PET-OMat-S (machine-learned potential) predicts that Al substituting for Ga in GaP (space group I-4m2) (under +2.4% of biaxial strain in the (001) plane, 1 in 16) has a substitutional energy of -0.41 eV.

PBE+D3(BJ) gives trigonal Cd2ClP (space group P3m1, trigonal) an enthalpy of formation of -0.34 eV/atom.

DFT (PBE) predicts that a substitutional gallium impurity at the germanium site (site 1 of 2) in tetragonal Ge2HfO8Ti (space group I-4m2, tetragonal) (1 in every 4 substituted) has a total spin magnetic moment of the cell of 1 Bohr magnetons and a maximum local spin moment of 0.107 Bohr magnetons.

DFT (PBE) predicts that triclinic Al5As12Ga4In3 (space group P1, triclinic) has a theoretical density of 4.599 g/cc, an average nearest-neighbor distance ⟨dNN⟩ of 2.499 Å, a unit cell dimension a of 7.937 Å, a lattice constant b of 8.247 Å, a c lattice constant of 10.67 Å and a mean interatomic distance between indium and its 4 nearest neighbouring atoms of 2.642 Å.

r²SCAN+D3(BJ)-ATM predicts that the (010) facet of monoclinic LiNa2O6Rh3 (space group C2/m, monoclinic) (film thickness 9.4 Å) has a surface energy per unit area of 2.20 J m⁻².

PET-MAD-S 1.6 (machine-learned potential) predicts that orthorhombic Ag3Sn has a mean atomic volume of 18.9 A^3/atom. Experiment gives Ag3Sn (Pmmn) a volume of 18.49 Å³/atom (diffraction).

DFT-LDA predicts that Cl substituting for S in NbMoS2Se2 (space group P-6m2) (1 in 8) has a density of electronic states g(E) within roughly 0.4 eV on either side of the Fermi level of 0.305 states/eV per atom.

DFT (PBE) predicts that rock-salt titanium carbide (space group Fm-3m, cubic) has a density of electronic states g(E) within roughly 0.2 eV on either side of the Fermi level of 0.150 states/eV per atom and an average electron speed at the Fermi level of 5.695 10⁵ m/s.

DFT (PBEsol) predicts that a neutral Te vacancy (site 4 of 6) in a sheet of BiSb3Te6 (20-atom cell) has an E_vac − E_VBM of 4.52 eV.

DFT (PBEsol) predicts that rhombohedral Al4CuNi3 (space group R-3m, rhombohedral) has an enthalpy of formation of -0.58 eV/atom.

r²SCAN+rVV10 gives trigonal Hf3Se8Zr (space group P-3m1, trigonal) a reciprocal of the direction-averaged inverse hole effective mass of 0.398 m_e.

r²SCAN+D3(BJ) gives trigonal Pt4S3Te5 (space group P3m1, trigonal) a density of electronic states g(E) within roughly 0.4 eV on either side of the Fermi level of 0.294 states/eV per atom and an excess enthalpy over a mechanical mixture of P-3m1 PtS2 and P-3m1 PtTe2 of 54.21 meV atom⁻¹.

r2SCAN meta-GGA gives the (100) facet of tetragonal NbTaTe8 (space group P422, tetragonal) (film thickness 19.4 Å) (remark: doubtful: it includes the strain energy of another functional's geometry) a surface energy per unit area of 0.07 J m⁻².

DFT-LDA gives cubic indium monosulfide (space group Fm-3m, cubic) a density of electronic states g(E) within roughly 0.4 eV on either side of the Fermi level of 0.455 states/eV per atom.

SevenNet-0 (machine-learned potential) predicts that L12 Pd3Pt has a mixing energy relative to Pd and Pt in the Fm-3m structure of -15.61 meV atom⁻¹.

PBE+D3(BJ) gives a nanosheet of monoclinic Br4CaCd (space group P2/m, monoclinic) (3L) an energy of cleavage of 0.20 J m⁻².

PBEsol+D3 gives a nanosheet of rhombohedral In2SeTe (space group R3m, rhombohedral) (layer number N = 1) (remark: doubtful: it includes the strain energy of another functional's geometry) an enthalpy of formation of -0.29 eV/atom.

DFT-LDA predicts that the (0001) facet of rhombohedral AgCu3O2 (space group R-3m, rhombohedral) (film thickness 6.2 Å) has an E_vac − E_VBM of 5.98 eV.

DFT-LDA predicts that B1 aluminum nitride has a calculated bandgap energy of 4.52 eV. As measured, AlN (phase not stated) has a band gap of 6.2 eV (298 K, second group's measurement, ±0.1 eV, optical absorption).

DFT (PBE) predicts that the (001) surface of NiSbS (space group P213) (11.9 Å film) has a density of electronic states g(E) within roughly 0.2 eV on either side of the Fermi level of 0.477 states/eV per atom.

DFT (PBEsol) predicts that orthorhombic LiNaO (space group Pnma, orthorhombic) has a mean atomic volume of 9.9 A^3/atom.

r²SCAN+rVV10 predicts that rhombohedral lithium bismuthate (space group R-3, rhombohedral) has a mean atomic volume of 12.2 A^3/atom.

DFT (PBE) predicts that the (001) surface of MgO (space group Fm-3m) (4.2 Å film) has an E_vac − E_VBM of 5.27 eV. In the lab, MgO (Fm-3m) shows an ionisation energy of 6.7 eV (MIES).

PBEsol+D3 gives the (11-20) facet of rhombohedral AlGa4Sb5 (space group R3m, rhombohedral) (film thickness 8.8 Å) (remark: doubtful: it includes the strain energy of another functional's geometry) a surface energy per unit area of 0.72 J m⁻².